Simulation summary

rVV10 run on C6H14As4O4Te2 in P-1 finished: volume = 14.7 Å³/atom
PBEsol+D3 run on carbon diselenide (CSe2) in #136 finished: volume = 27.7 Å³/atom
optB88-vdW run on C3H12AlN in R3m finished: volume = 9.2 Å³/atom
vdW-DF2 run on CoTa7 in #139 finished: volume = 18.3 Å³/atom
GFN1-xTB (tight binding) run on VNb6 in #148, +1.5% biaxial strain in the (0001) plane finished: volume = 17.8 Å³/atom
DFT-LDA run on CoRhIrV in #47, at 4 GPa finished: volume = 12.1 Å³/atom
GGA-PBEsol run on NiCoCr6 in #187 finished: volume = 11.0 Å³/atom
GGA-PBEsol run on anatase titanium dioxide, -1% biaxial strain in the (001) plane finished: volume = 11.3 Å³/atom; vs experimental value: unstrained TiO2 (I41/amd): volume = 11.36 Å³/atom (diffraction)
GGA-PBEsol run on ordered YSc0.5In0.5N2 in #47 finished: volume = 13.2 Å³/atom
r²SCAN run on nickel nitride (Ni3N) in #182, -1% uniaxial strain along [11-20] finished: volume = 9.6 Å³/atom
r2SCAN+rVV10 run on NbZr2HfTe8 in #12 finished: volume = 29.8 Å³/atom
rev-vdW-DF2 run on Zr2ReTe6 in C2/m finished: volume = 27.8 Å³/atom